C6H12O4S (P21): theory against experiment

Volume
- calculated, r²SCAN+rVV10: 7.79 Å³/atom
- expt.: 8.27 Å³/atom (273 K, diffraction)